PtRh2Sc3 in P4/mmm by LAK → density of states within about 0.4 eV of the Fermi level 0.439 states/eV per atom
ZrHf3S7Se in Pm, niobium substitutional on hafnium (NbHf) (site 2 of 3), 1 out of 6 by r2SCAN+D3(BJ) (remark: doubtful) → substitution energy 2.4 eV
Bi2ZnO4 in C2/m by r2SCAN+rVV10 → electron effective mass 0.52 electron masses
L21 AlCo2Ti, rhodium substitutional on cobalt (RhCo), 1 out of 16 by r²SCAN (remark: doubtful: the average over energy may be far from the value at the Fermi level itself, and can even change the other way) → spin polarisation near the Fermi level 82.83 %
Ni6Pt5Mn in Cmmm, (010) facet, 5.6 Å slab by r²SCAN (remark: doubtful) → surface energy 2.1 J/m²
IrGeSe in P21 by PBEsol → electron effective mass 1.12 electron masses
GaZr4Si in I422 by r²SCAN → density of states within about 0.4 eV of the Fermi level 0.781 states/eV per atom
Mg8Zn2S8TeSe in Cm by MACE-MPA-0 (machine-learned potential) → transverse speed of sound in a polycrystal 2.600 km/s, elastic Debye temperature 301.8 K
ZrScPSe in R3m, (11-20) facet, 5.5 Å slab by r2SCAN+rVV10 → density of states within about 0.2 eV of the Fermi level 0.554 states/eV per atom
wurtzite InAs in P63mc by PET-OMat-S+D3(BJ) (machine-learned potential) → volume 29 Å³ per atom; vs experiment: InAs (F-43m): volume 27.79 Å³/atom (diffraction)
Rh6MnSiAs3 in P-6m2, neutral arsenic antisite on the rhodium site (AsRh) (4-fold site), 33-atom host supercell, chemical potentials taken from the elemental phases by r2SCAN+rVV10 (remark: doubtful: it includes the strain energy of another functional's geometry) → formation energy 3.3 eV
AlAg3, (11-20) thin film, thickness ≈ 9 Å, Au substituted for the outermost Ag by vdW-DF3-opt2 → work function 5.0 eV
TlMgCsCl6 in P312, (11-20) facet, 13.3 Å slab by HISS+SOC → calculated smallest direct gap 3.762 eV
Rh2CeGe2 in I4/mmm by PBEsol (remark: doubtful) → spin polarisation near the Fermi level 46.95 %, largest spin moment on one atom 0.539 μB; vs experiment: ordered moment 2.15 μB (for Ce)
CuBaP2O7 in P-1 by r²SCAN → largest spin moment on one atom 0.732 μB
TaZrC2 in P3m1, hafnium substitutional on tantalum (HfTa) (site 2 of 3), 1 out of 9 by r²SCAN → lattice constant a 3.242 Å, lattice constant c 15.92 Å, mean distance from the doped site to its 6 nearest neighbours 2.288 Å, change in volume per atom 0.641 %
Pb3Zr5S in P63/mcm by PBEsol → density of states within about 0.4 eV of the Fermi level 0.553 states/eV per atom
Sn2CuPt9 in P4/mmm, neutral tin vacancy (VSn), supercell of 24 atoms by r²SCAN → mean outward shift of the defect site's first shell of neighbours -0.045 Å, largest shift of a host atom 0.094 Å
GaZn3Ag4Ba2 in P-4m2, neutral silver vacancy (VAg) (site 2 of 3), supercell of 30 atoms by HSE12s → density of states within about 0.4 eV of the Fermi level 0.476 states/eV per atom
Ag4ScY in Cmmm, neutral scandium antisite on the silver site (ScAg) (next to 5 Ag, 3 Sc and 2 Y), supercell of 36 atoms by r²SCAN → density of states within about 0.4 eV of the Fermi level 0.500 states/eV per atom
Al4CrHf in Pmma, neutral nitrogen interstitial (N_i), supercell of 24 atoms by PBEsol+DMFT → largest lasting moment of a d shell in the paramagnet 1.156 μB, largest instantaneous moment of a d shell 2.237 μB
Cu2SiSe4 in I-42m, bromine substitutional on selenium (BrSe), 1 out of 20 by HISS → density of states within about 0.4 eV of the Fermi level 0.561 states/eV per atom
Ni8TiHf in P4/m by SevenNet-l3i5 (machine-learned potential) → volume 12 Å³ per atom
Nb3TaTiC4 in Cm by PET-OMat-S (machine-learned potential) → shear modulus (Hill average) 144.6 GPa, Young's modulus (Hill average) 359.3 GPa, highest zone-centre vibration of the computed cell 709.8 cm⁻¹, energy of mixing from TiNb4C4 and TiTa4C4 in the I4/m structure -1.088 meV/atom, Poisson's ratio (Hill average) 0.243, longitudinal speed of sound in a polycrystal 7.167 km/s